DFT results

DFT-PBEsol run on (11-20)-oriented layered LiMoO2 surface (space group R-3m), t_film = 8.3 Å finished: surface energy = 1.83 J/m²
DFT-r2SCAN run on YPtGa3 (space group I-4m2), neutral O interstitial, 25-atom cell, from the pure elements finished: formation energy = -2.44 eV
DFT-PBEsol run on Ti2GeSi3 (space group C2) finished: shortest distance between two atoms = 2.536 Å
DFT-PBEsol run on V2AlC MAX phase (space group P63/mmc), (10-10) surface, 12.5 Å film finished: surface energy = 3.40 J/m²
DFT-PBE run on CoAg (space group R-3m), (10-10) surface, 3.9 Å film finished: surface energy = 1.17 J/m²
DFT-PBEsol run on GeO4Sn (space group P-421m), vanadium replacing Sn, 12.5% V doping finished: lattice constant a = 4.578 Å, lattice constant c = 6.085 Å, mean distance from the doped site to its 6 nearest neighbours = 1.944 Å, change in volume per atom = -1.223 %
DFT-PBE run on AlIn5Sb6 (space group Pmm2), In_Sb^{0} (site 3 of 4), 24-atom supercell, elemental reference states (remark: doubtful: it includes the strain energy of another functional's geometry) finished: formation energy = 1.36 eV
DFT-PBEsol run on (010)-oriented Ba2LaO6Ta surface (space group C2/m), t_film = 12.1 Å finished: theoretical band gap = 2.52 eV
DFT-PBE run on diamond cubic Sn finished: volume = 36.8 Å³ per atom [lab value: volume = 34.19 Å³/atom (diffraction)]
DFT-r2SCAN run on Ge5N8Si (space group I-4), V_N^{0} (next to 3 Ge), 28-atom host supercell finished: theoretical widest gap near the Fermi level = 0.680 eV, theoretical gap between filled and empty levels = 0.460 eV
DFT-PBE run on (100)-oriented orthorhombic NiSiTi surface, t_film = 6.2 Å finished: mean distance to the nearest neighbour = 2.358 Å, distance between the film's outermost nuclei = 5.762 Å, shortest distance between two atoms = 2.233 Å
PBE+D3(BJ) run on Si3GeC2O4 (space group C2) finished: density = 3.668 g/cm³, mean distance to the nearest neighbour = 1.729 Å, lattice constant a = 4.232 Å, lattice constant b = 12.38 Å, lattice constant c = 4.232 Å, β of the conventional cell = 90.21 °